Computed values

When Hg2PCl in R3m is calculated with PET-MAD-S 1.6 (machine-learned potential), the volume is 28.4 Å³/atom. When OsCaS3 in I4/mcm is calculated with BLYP, the volume is 20.7 Å³/atom. We ran LDA on ordered InSb0.75As0.25 in P-43m and found that its volume is 32.2 Å³/atom. When PtNa2H4 in I4/mmm is calculated with PBEsol, the volume is 12.7 Å³/atom. When it is measured, the volume is 13.49 Å³/atom (diffraction). When rock-salt yttrium monoselenide (+1.2% biaxial strain in the (001) plane) is calculated with LDA, the volume is 22.9 Å³/atom. When unstrained YSe (Fm-3m) is measured, the volume is 23.76 Å³/atom (diffraction). We ran PET-OMAD-S+D3(BJ) (machine-learned potential) on K3SbTe4 in R3c (remark: doubtful) and found that its volume is 32.6 Å³/atom. We ran vdW-DF-C09 on indium in Fm-3m and found that its volume is 26.0 Å³/atom. When In (I4/mmm) is measured, the volume is 25.49 Å³/atom (diffraction). We ran PBE+U on CoMn4Li3O8 in C2/m and found that its volume is 9.7 Å³/atom. We ran PBE on Al3GaP2Sb2 in P-4m2 (+1% biaxial strain in the (001) plane) and found that its volume is 25.3 Å³/atom. We ran PET-OMat-S (machine-learned potential) on In2GaAl2P5 in Cm (-1% biaxial strain in the (010) plane) and found that its volume is 22.6 Å³/atom. We ran PBEsol on CoTi in P-6m2 and found that its volume is 12.9 Å³/atom. We ran LDA on Ni2CoB3 in C2/m and found that its volume is 7.5 Å³/atom.